Calculated properties

crystal & space group & case & functional & remark & theoretical smallest direct gap [eV] & experiment \\
\hline
CO$_{8}$Si$_{3}$ & No. 5 & - & DFT-HSE06 & - & 7.860 & - \\
K₂AgInCl₆ & #225 & - & HSE06@PBE & - & 2.226 & - \\
BaPbSn$_{2}$O$_{6}$ (barium lead tin oxide) & No. 123 & -0.8% biaxial strain in the (001) plane & HSE06@PBE & - & 3.196 & - \\
ordered W$_{0.75}$Mo$_{0.25}$Se$_{2}$ & No. 187 & - & PBE+D3(BJ) & - & 1.285 & - \\
La$_{3}$N$_{3}$O$_{4}$Ti$_{2}$ & No. 119 & at 12 GPa & PBEsol0 & - & 2.828 & - \\
cubic SrHfO3 & Pm-3m & - & LAK & - & 4.900 & SrHfO3 (Pnma): band gap 6.1 eV (film, spectroscopic ellipsometry) \\
thortveitite-type cadmium pyroarsenate & - & - & PBE0 & - & 4.640 & - \\
ordered Hf$_{0.5}$Zr$_{0.5}$O$_{2}$ & No. 115 & on the lattice of HfTiO4 & DFT-r2SCAN & - & 5.107 & - \\
WO2 & P63/mmc & - & HSE06@PBE & - & 2.321 & - \\
C & Fd-3m & - & GW (G0W0 from PBE) & - & 7.360 & smallest direct gap 7.3 eV (diamond, 298 K) \\
ordered In$_{0.25}$Ga$_{0.75}$N & No. 8 & -0.5% biaxial strain in the (100) plane & HSE06@PBE & - & 1.965 & In0.25Ga0.75N (alloy, P63mc): band gap 2.55 eV (film, 105 nm, 295 K, optical transmission) \\
GeS$_{2}$ (germanium disulfide) & No. 137 & - & GW (G0W0 from PBE) & - & 2.403 & - \\
LiBeP (lithium beryllium phosphide) & No. 129 & - & GW (G0W0 from LDA) & - & 2.475 & - \\
AlAsPTl & No. 25 & - & DFT-PBEsol & doubtful: the gap is so narrow that the bands may be crossed or inverted & 0.142 & - \\
orthorhombic barium titanate & - & +1% biaxial strain in the (001) plane & GW (G0W0 from PBE) & - & 4.492 & unstrained BaTiO3 (tetragonal, P4mm): smallest direct gap 3.13 eV (single crystal, 298 K, from k^2 extrapolation, optical absorption edge) \\
CuAu-ordered AlInAs2 & P-4m2 & +1.6% uniaxial strain along [110] & DFT-PBEsol & - & 0.569 & - \\